formula & space group & case & theory & remark & result & experiment \\
\hline
Ba2ZrPbO6 & P4/mmm & - & DFT-PBE & doubtful & hole mass (harmonic mean over directions) 1.203 m_e & - \\
InGaPSb & R3m, no. 160 & -1.5% biaxial strain in the (0001) plane, other dimensions held & PET-OMAD-S (machine-learned potential) & - & lowest optical phonon at the zone centre (negative if imaginary) 31.31 cm⁻¹ & - \\
Sb₂S₃ & C2/m, no. 12 & -4.5% uniaxial strain along [100] & LAK & - & theoretical band gap 1.14 eV & unstrained Sb2S3 (orthorhombic, Pnma): band gap 1.72 eV (298 K, direct) \\
Mn5Pd & P-3m1 & - & MACE-MPA-0 (machine-learned potential) & - & shear modulus (Hill average) 40.92 GPa; Young's modulus (Hill average) 109.1 GPa; elastic constant C11 203.1 GPa; elastic constant C12 69.28 GPa; elastic constant C13 49.66 GPa; elastic constant C33 239.3 GPa & - \\
Co3Ni2Si10 & C2/m & +1% uniaxial strain along [001] & DFT (LDA) & - & theoretical band gap 0.00 eV & - \\
Zr₂Nb₃N₅ & R-3m, no. 166 & at 4.5 GPa & DFT (r2SCAN) & - & volume 11.1 Å³/atom & - \\
Mn₆IrPd & P-6m2, no. 187 & - & DFT (r2SCAN) & - & density of states within about 0.2 eV of the Fermi level 0.765 states/eV per atom & - \\
CuCoOSe & R3m, no. 160 & - & PET-MAD-S 1.6 (machine-learned potential) & - & volume 13.9 Å³/atom & - \\
NbW₂Si₆ & C222, no. 21 & - & DFT (r2SCAN) & - & density of states within about 0.2 eV of the Fermi level 0.230 states/eV per atom & - \\
rock-salt TaC & Fm-3m, no. 225 & - & LAK & - & bulk modulus 331 GPa & bulk modulus 283 GPa (rock salt, single crystal, from measured single-crystal elastic constants) \\
TiIrO3 & R3c & - & DFT-PBE & - & density 8.714 g/cm³; mean distance to the nearest neighbour 1.997 Å; lattice constant a 5.006 Å; lattice constant c 15.18 Å; mean distance from the Ir site to its 6 nearest neighbours 2.115 Å & - \\
InGaAl₂N₄ & P-42m, no. 111 & +1% biaxial strain in the (001) plane & DFT (LDA) & - & theoretical band gap 1.95 eV & - \\
Ca₂ZrTiO₆ & P4/mmm, no. 123 & - & DFT-PBEsol & - & density 4.139 g/cm³; mean distance to the nearest neighbour 2.106 Å; lattice constant a 3.995 Å; lattice constant c 7.923 Å; mean distance from the Ca site to its 12 nearest neighbours 2.819 Å & - \\
6H-BaTiO₃ & - & +1% uniaxial strain along [1-100] & DFT-PBE & - & lowest optical phonon at the zone centre (negative if imaginary) -172.8 cm⁻¹ & - \\
HfNbCN & R3m, no. 160 & +4.5% biaxial strain in the (0001) plane & DFT-PBE & - & density of states within about 0.2 eV of the Fermi level 0.365 states/eV per atom; mean Fermi velocity 6.438 10⁵ m/s & - \\
IrRhCo₈ & P3m1, no. 156 & - & DFT-PBE & - & density of states within about 0.2 eV of the Fermi level 1.071 states/eV per atom; spin polarisation near the Fermi level -34.48 %; largest spin moment on one atom 1.800 μB & - \\
Mg₂Cd₂SSeTe₂ & Pmm2, no. 25 & -0.5% biaxial strain in the (001) plane & DFT (r2SCAN) & - & energy relative to the unstrained cell 0.238 meV/atom; mean in-plane stress, positive in tension -0.221 GPa & - \\
Li₂PBiO₆ & R3, no. 146 & - & mBJ & - & theoretical band gap 2.55 eV & - \\
SnTiC₂ & R-3m, no. 166 & - & SevenNet-l3i5 (machine-learned potential) & - & volume 11.7 Å³/atom & - \\
TaNbO₅ & P2₁/m, no. 11 & - & DFT-PBE & - & theoretical band gap 1.89 eV & - \\
Al₅BN₆ & P3m1, no. 156 & - & DFT-PBEsol & - & volume 9.8 Å³/atom & - \\
PtAg₃CuAl₃ & P4mm, no. 99 & on the lattice of PtNi3CuAl3 & DFT-PBE & - & mean distance to the nearest neighbour 2.505 Å; mean distance from the Ag site to its 14 nearest neighbours 2.713 Å & - \\
Ba₃SnTi₂O₉ & Cmmm, no. 65 & - & DFT (r2SCAN) & doubtful & hole mass (harmonic mean over directions) 1.292 m_e & - \\
corundum-type Mn₂O₃ & R-3c, no. 167 & - & DFT-PBEsol & not the ground state; doubtful & density of states within about 0.2 eV of the Fermi level 0.598 states/eV per atom; largest spin moment on one atom 2.633 μB & Mn2O3 (Pbca): ordered moment 3.1 μB (for Mn, 2 K, neutron powder diffraction) \\
RbCdF3 & Pm-3m & on the lattice of CsCdF3 & HSE06@PBE & - & theoretical smallest direct gap 6.352 eV & - \\
SiGe & P-6m2 & -0.5% biaxial strain in the (10-10) plane & DFT (r2SCAN) & - & volume 21.1 Å³/atom & - \\
Al₄TeSeS₂ & P3m1, no. 156 & - & GW (G0W0 from PBE) & - & theoretical band gap 1.16 eV & - \\
FePtNi₂ & Pmm2, no. 25 & +1.5% uniaxial strain along [100] & LAK & - & density of states within about 0.4 eV of the Fermi level 0.528 states/eV per atom; spin polarisation near the Fermi level -52.92 %; largest spin moment on one atom 3.435 μB & - \\
Si₄CSn₃ & Pm, no. 6 & at 1 GPa & SevenNet-0 (machine-learned potential) & - & volume 22.1 Å³/atom & - \\
Hg3ZnCdSeTe4 & Cm & +2.4% biaxial strain in the (010) plane & DFT-PBE & - & theoretical band gap 0.00 eV & - \\
ordered Sn₀.₅Ge₀.₅O₂ & Cmmm, no. 65 & - & rigid-ion Morse (force field) & - & volume 10.6 Å³/atom & - \\
Sc₄InB₂N₇ & Cm, no. 8 & +1% biaxial strain in the (001) plane & DFT-PBE & - & volume 12.0 Å³/atom & - \\